PBE predicts that Cr1 Mn1 Te2 in No. 44 has a N(E) within ~0.2 eV of EF of 0.544 states/eV per atom, a spin polarisation of the electronic states near the Fermi level of 31.59 % and a maximum spin magnetic moment on a single atom of 3.890 μ_B.
r2SCAN gives Lu1 Pr1 Sn6 in No. 123 a N(E) within ~0.2 eV of EF of 0.687 states/eV per atom, a spin polarisation of the electronic states near the Fermi level of 36.62 % and a maximum spin magnetic moment on a single atom of 2.183 μ_B.
PBEsol+SOC gives Au1 Bi1 Li2 in No. 216 (remark: doubtful: the k-mesh, or the interpolation on it, may be too coarse) a N(E) within ~0.2 eV of EF of 0.091 states/eV per atom.
PBE gives Nb1 O6 Sr2 Zr1 in No. 123 (at 12 GPa) a N(E) within ~0.2 eV of EF of 0.197 states/eV per atom.
PBEsol predicts that Au3 Ni3 Sn2 in No. 166 (+1.5% biaxial strain in the (11-20) plane) has a N(E) within ~0.2 eV of EF of 0.462 states/eV per atom, an energy relative to the unstrained structure of 1.312 meV/atom and an average in-plane normal stress (+ tensile, − compressive) of 0.807 GPa.
r2SCAN predicts that Ge1 Pt1 in No. 216 (on the lattice of SnGe) has a N(E) within ~0.2 eV of EF of 0.556 states/eV per atom and a ⟨vF⟩ of 7.192 10⁵ m/s.
PBE predicts that Nb4N3 in I4/mmm (on the lattice of Mo4N3) has a N(E) within ~0.2 eV of EF of 0.349 states/eV per atom.
r2SCAN gives Co1 Ti1 in No. 221 (remark: not the ground state) a N(E) within ~0.2 eV of EF of 0.607 states/eV per atom, a ⟨vF⟩ of 4.171 10⁵ m/s, a spin polarisation of the electronic states near the Fermi level of 64.61 %, a Hill shear modulus of 87.72 GPa, a modulus of elasticity (Hill average) of 222.6 GPa and an elastic stiffness constant C11 of 273.9 GPa. Measurements on it find a shear modulus of 54 GPa, a Young's modulus of 143 GPa and a C11 of 203 GPa (rectangular parallelepiped resonance).